{"formula": "KCuSe", "sg": "Cmcm", "xc": "HSE12s", "minimum optical phonon frequency ω_min at the Γ point (imaginary modes negative) [cm-1]": 37.31}
{"formula": "monoclinic CrTa5", "sg": "C2/m", "xc": "HSE06", "remark": "without LO-TO splitting", "maximum zone-center phonon frequency (no LO-TO splitting) [cm-1]": 263}
{"formula": "elemental silicon-III", "case": "at 4 GPa", "xc": "PBEsol", "B_0 [GPa]": 108, "lab value": "Si (Si-III (bc8), Ia-3): bulk modulus = 117 GPa (pressure derivative fixed at 5, compression)"}
{"formula": "rhombohedral Ni3ZnY2", "sg": "R-3m", "xc": "PBEsol+SOC", "computed E_g [eV]": 0.0}
{"formula": "tetragonal TlNa2PSe4", "sg": "I-42m", "case": "at 2 GPa", "xc": "HSE12s", "minimum optical phonon frequency ω_min at the Γ point (imaginary modes negative) [cm-1]": 20.22}
{"formula": "hexagonal LiCsSe", "sg": "P-6m2", "xc": "HSE12", "computed E_g [eV]": 3.4}
{"formula": "cubic InCuIrZr", "sg": "F-43m", "xc": "SCAN", "electronic density of states near the Fermi level (within about 0.2 eV) [states/eV per atom]": 0.652, "Fermi velocity averaged over the Fermi surface [10⁵ m/s]": 4.026}
{"formula": "trigonal HfZnN2", "sg": "P3m1", "xc": "SCAN+rVV10", "heat of formation [eV/atom]": -1.3}
{"formula": "hexagonal AgAu5", "sg": "P-62m", "xc": "LDA", "heat of formation [eV/atom]": 0.0}
{"formula": "tetragonal Au8MnTiSc2", "sg": "I4/mmm", "xc": "AM05", "electronic density of states near the Fermi level (within about 0.4 eV) [states/eV per atom]": 0.384, "spin polarization near the Fermi level [%]": 4.83, "maximum local spin moment [Bohr magnetons]": 4.151}
{"formula": "monoclinic Sn2TiSe6", "sg": "C2/m", "case": "on the lattice of ZrSn2Se6", "xc": "rVV10", "electronic density of states near the Fermi level (within about 0.2 eV) [states/eV per atom]": 0.355}
{"formula": "Mg4Mn4Si3Ge", "sg": "I4mm", "case": "+1% uniaxial strain along [110]", "xc": "PBEsol", "remark": "not the ground state", "volume per atom [Å^3/atom]": 15}
{"formula": "WC-type ZrSe", "xc": "PBEsol", "electronic density of states near the Fermi level (within about 0.2 eV) [states/eV per atom]": 0.114}
{"formula": "BaPtSn3", "sg": "I4mm", "xc": "r²SCAN+SOC", "heat of formation [eV/atom]": -0.7}
{"formula": "monoclinic In4SeS3", "sg": "Cm", "case": "+1% biaxial strain in the (100) plane", "xc": "r²SCAN50", "computed lowest direct band-gap energy E_dir [eV]": 3.465}
{"formula": "trigonal In4SrBaO8", "sg": "P-31m", "xc": "r2SCAN", "heat of formation [eV/atom]": -2.0}
{"formula": "tetragonal chromium disilicide", "sg": "P4/mmm", "xc": "PBEsol", "remark": "not the ground state", "longitudinal wave speed c_L in a polycrystal [km/s]": 7.773, "transverse wave speed c_T in a polycrystalline solid [km/s]": 4.329, "elastic Debye temperature θ_D [K]": 605.7, "lab value": "CrSi2 (P6222): Debye temperature = 793 K (single crystal, from elastic constants, from the single-crystal elastic constants of Nakamura)"}
{"formula": "orthorhombic TiAgCuFr2S4", "sg": "C222", "case": "+1% uniaxial strain along [010]", "xc": "r2SCAN", "minimum optical phonon frequency ω_min at the Γ point (imaginary modes negative) [cm-1]": 19.95, "mean electronic dielectric constant ε_∞": 4.857, "static refractive index n(0) averaged over directions": 2.204}
{"formula": "NaGaSe2", "sg": "R-3m", "xc": "PBEsol", "volume per atom [Å^3/atom]": 21}
{"formula": "rhombohedral Zn3CdMgSe5", "sg": "R3m", "xc": "r2SCAN", "minimum optical phonon frequency ω_min at the Γ point (imaginary modes negative) [cm-1]": 28.32, "κ_lat ⊥ c at 300 K [W m-1 K-1]": 7.846, "Tr(κ_L)/3 at 300 K with zero isotopic mass variance [W m-1 K-1]": 6.794}
{"formula": "Fe7Al2", "sg": "P-3m1", "xc": "HSE06", "remark": "without LO-TO splitting", "maximum zone-center phonon frequency (no LO-TO splitting) [cm-1]": 321}
{"formula": "trigonal TiCsO6Cl", "sg": "P312", "case": "+2.4% biaxial strain in the (0001) plane", "xc": "HSE06", "computed E_g [eV]": 2.6}
{"formula": "hexagonal PtZrGe", "sg": "P-6m2", "xc": "r2SCAN", "density ρ [g cm⁻³]": 11.52, "mean nearest-neighbor separation [angstrom]": 2.667, "cell length a [angstrom]": 4.360, "unit-cell parameter c [angstrom]": 3.144, "shortest interatomic distance involving Pt [angstrom]": 2.517}
{"formula": "In6P5Sb", "sg": "C222", "xc": "HISS", "computed E_g [eV]": 1.3, "lab value": "In6P5Sb (alloy, F-43m): band gap = 1.03 eV (film, 10 K, fit to optical absorption spectrum)"}